DFT results

* wurtzite GaN in P63mc, +1.5% biaxial strain in the (11-20) plane: PBE (remark: without LO-TO splitting) top zone-centre optical mode 636 cm⁻¹; vs experiment: unstrained GaN (P63mc): highest zone-centre phonon = 692 cm⁻¹ (300 K, inelastic x-ray scattering)
* WMoS4, sheet, +2% biaxial strain in its plane: GFN1-xTB (tight binding) (remark: without LO-TO splitting) top zone-centre optical mode 420 cm⁻¹
* tetragonal CoMoSi4 in P4/mmm, tetragonal: SevenNet-l3i5 (machine-learned potential) (remark: without LO-TO splitting) top zone-centre optical mode 414 cm⁻¹
* monoclinic HfSrC4 in C2/m, monoclinic: PET-OMat-S (machine-learned potential) (remark: without LO-TO splitting) top zone-centre optical mode 1589 cm⁻¹
* monoclinic GaInLi2O4 in P2/m, monoclinic: PBEsol (remark: without LO-TO splitting) top zone-centre optical mode 551 cm⁻¹
* tetragonal Al2YLaO6 in P4/mmm, tetragonal: PBEsol (remark: without LO-TO splitting) top zone-centre optical mode 784 cm⁻¹
* trigonal ZrTe2 in P-3m1, trigonal, under biaxial strain of -1% in the (0001) plane: LDA (remark: without LO-TO splitting) top zone-centre optical mode 227 cm⁻¹
* GeSb2Te4, 2D slab: MACE-MPA-0 (machine-learned potential) (remark: without LO-TO splitting) top zone-centre optical mode 192 cm⁻¹
* PdAl2 in Fm-3m: rev-vdW-DF2 (remark: without LO-TO splitting) top zone-centre optical mode 276 cm⁻¹
* trigonal ordered AlAs0.5Sb0.5 in P3m1, trigonal: LDA (remark: without LO-TO splitting) top zone-centre optical mode 361 cm⁻¹
* orthorhombic Pt2HfSr in Amm2, orthorhombic: PET-OMAD-S (machine-learned potential) (remark: without LO-TO splitting) top zone-centre optical mode 177 cm⁻¹
* hexagonal AuPt in P-6m2, hexagonal, under biaxial strain of +2.25% in the (0001) plane: PBEsol (remark: without LO-TO splitting) top zone-centre optical mode 171 cm⁻¹